At the HSE06 hybrid DFT level, Sc2GeTe (space group R-3m) shows a V/N of 23 Å^3/atom.

At the r2SCAN meta-GGA level, Lu3S4 (space group #139) shows a V/N of 22 Å^3/atom.

At the r2SCAN meta-GGA level, Nb2Sn (space group P63/mmc) shows a V/N of 19 Å^3/atom.

At the r2SCAN meta-GGA level, Ba2CePtO6 (space group Fm-3m) shows a V/N of 15 Å^3/atom. In the lab, it shows a volume of 14.86 Å³/atom (diffraction).